Calculated properties

| compound | symmetry | system | method | remark | result | lab value |
|---|---|---|---|---|---|---|
| YScGeSiO7 | P1 | - | r²SCAN | doubtful: it includes the strain energy of another functional's geometry | E$_{f}$ -3.16 eV per atom | - |
| monoclinic ordered AlAs$_{0.875}$Sb$_{0.125}$ | C2 | Ga$_{\mathrm{Al}}$ (site 2 of 4), 1 in 16 | DFT-LDA | doubtful: it includes the strain energy of another functional's geometry | substitution energy E$_{sub}$ 0.29 eV | - |
| rock-salt HfN | Fm$\bar{3}$m | - | GGA-PBE | - | average volume per atom 11.8 A^3/atom | volume = 11.53 Å³/atom (diffraction) |
| trigonal Rh$_{3}$Si$_{2}$ | P$\bar{3}$m1 | (0001) facet, 15.1 Å film | optB88-vdW | - | N(E) within ~0.2 eV of E$_{F}$ 0.451 states/eV per atom | - |